First-principles data

[HISS] Zn2SeTe (Cm, monoclinic): computed minimum direct band gap = 2.353 eV, hole effective mass (harmonic mean over directions) = 0.284 m₀; vs experimental value: ZnSe0.5Te0.5 (alloy, F-43m): band gap 2.12 eV
[HISS] CaSb2O4 (C2/m, monoclinic), freestanding sheet, 1-layer slab: computed minimum direct band gap = 4.827 eV, hole effective mass (harmonic mean over directions) = 0.789 m₀
[LAK] zinc-blende BePo (F-43m), (110) surface, 10.3 Å film: computed minimum direct band gap = 2.191 eV
[sX-LDA] ScGaN2(10-10) surface (R-3m, rhombohedral), 4.5 Å thick film: computed minimum direct band gap = 0.488 eV
[r2SCAN+D3(BJ)-ATM] ZrSnS3Se (Pmn21, orthorhombic), freestanding sheet, 3 ML: computed minimum direct band gap = 1.030 eV
[rVV10] BiSb3Se4Te2 (Cm, monoclinic), freestanding sheet, 3 ML: computed minimum direct band gap = 0.380 eV
[HSE06] KCd2F5 (Immm), (100) surface, 5.2 Å film: computed minimum direct band gap = 4.813 eV
[HISS] Sc3InGaN5 (Imm2), (010) surface, 6.8 Å film: computed minimum direct band gap = 2.559 eV
[HISS+SOC] LiCdPSe4(100) surface (I-4, tetragonal), 6.2 Å thick film: computed minimum direct band gap = 3.465 eV
[HSE06] vacancy-ordered double perovskite Cs2HfBr6(111) surface, 6.2 Å thick film: computed minimum direct band gap = 4.685 eV
[HSE06] AgAlTe2(110) surface (Pmn21, orthorhombic), 7.9 Å thick film: computed minimum direct band gap = 2.465 eV; vs experimental value: bulk AgAlTe2 (I-42d): band gap 2.3 eV
[HSE12] RaPo (Fm-3m, cubic): computed minimum direct band gap = 2.420 eV, hole effective mass (harmonic mean over directions) = 0.324 m₀